Calculated properties

r²SCAN gives beta-copper(I) tetraiodomercurate(II) a mean atomic volume of 33.4 Å³ per atom. As measured, Cu2HgI4 (I-42m) has a volume of 32.45 Å³/atom (diffraction). vdW-DF2 gives Na3Ag3Sb2 in R-3m (-1% [0001] uniaxial strain) an E(ε) − E(0) of 0.282 meV atom⁻¹ and a tension-positive uniaxial stress of -0.289 GPa. PET-OMAD-S (machine-learned potential) gives MgGe2S2Se in I4/mmm a mean atomic volume of 19.5 Å³ per atom. PET-MAD-S 1.6 (machine-learned potential) predicts that In2B4As3Sb3 in P3m1 has a G_VRH of 46.78 GPa, a Hill-averaged Young's modulus of 117.8 GPa, an elastic stiffness c11 of 144.9 GPa, an elastic stiffness c12 of 38.76 GPa, an elastic stiffness c13 of 43.50 GPa and an elastic stiffness c33 of 201.1 GPa. PBEsol predicts that α-zinc pyrovanadate (-1.5% [001] uniaxial strain) has an E(ε) − E(0) of 1.024 meV atom⁻¹ and a tension-positive uniaxial stress of -1.630 GPa. r²SCAN gives CoNi2Al3 in P-3m1 a phonon-limited in-plane resistivity ρab at 300 K of 9.244 μΩ-cm, a c-axis electron-phonon resistivity at 300 K of 9.479 μΩ-cm, a λe-ph of 0.324 and a mean free path of electrons at 300 K of 15.49 nm. PBEsol gives Pt2Cu5Ni in I4/mmm (-2% (100) biaxial strain) a calculated electronic band gap of 0.00 eV. PBEsol gives palladium diselenide in Pa-3 (at a pressure of 16 GPa) a mean atomic volume of 17.2 Å³ per atom. Experimentally, PdSe2 (Pbca) at ambient pressure has a volume of 21.20 Å³/atom (diffraction). r²SCAN predicts that Sc2CS in I-42d has an effective mass of electrons of 0.58 mₑ. HSEsol gives GeAs2Te4 in R-3m a calculated electronic band gap of 0.46 eV. PBEsol predicts that ScRhPt2 in P4/mmm (remark: without LO-TO splitting) has a top zone-centre optical mode of 246 cm⁻¹. r²SCAN gives Ni7Ge in Fm-3m (+3.6% biaxial strain in (001), no Poisson relaxation) a mean nearest-neighbour distance of 2.527 Å, a shortest Ge–neighbor distance in the first coordination shell of 2.527 Å and a largest Ge–ligand distance in the first coordination shell of 2.571 Å.